Ni4Zn in R-3m, neutral Zn-on-Ni antisite (next to 9 Ni and 3 Zn), 35-atom cell | DFT-PBEsol | density of states within about 0.4 eV of the Fermi level 1.246 states/eV per atom | spin polarisation near the Fermi level -41.48 % | net spin moment of the cell 10.42 μB | largest spin moment on one atom 0.599 μB
Pt-Ag compound Pt2Ag3 in I4/mmm, (101) face, film thickness 11.0 Å | DFT-r2SCAN | work function 4.72 eV
AuGaSe2 in P42/m, As substituting for Se, 1 in 16 | MS0 | net spin moment of the cell 1 μB | largest spin moment on one atom 0.286 μB
yttrium indium oxide YInO3 in Pnma | DFT-HSE06 | calculated widest gap near the Fermi level 4.302 eV | calculated gap between filled and empty levels 4.302 eV; vs experimental value: YInO3 (P63cm): band gap 3.8 eV (powder, diffuse reflectance edge)
francium copper arsenide Fr3Cu3As2 in R-3m, neutral arsenic vacancy (V_As), 32-atom simulation cell, with respect to the elemental phases | DFT-HSE06 (remark: doubtful: it includes the strain energy of another functional's geometry) | formation energy 3.12 eV
Sn3Ge6Si14P in P1, well-separated dopants | DFT-HSE06 (remark: doubtful: it includes the strain energy of another functional's geometry) | interaction energy of the pair (negative for attraction) 0.631 eV
lithium calcium nitride LiCaN in P4_2/mmc, neutral nitrogen vacancy (V_N), 24-atom host supercell | DFT-r2SCAN | largest spin moment on one atom 0.026 μB
Bi2Se3 in P21/m, (100) surface, 21.7 Å film | r2SCAN+rVV10 | calculated smallest direct gap 1.442 eV; vs experimental value: bulk Bi2Se3 (rhombohedral, R-3m): band gap 0.3 eV (single crystal)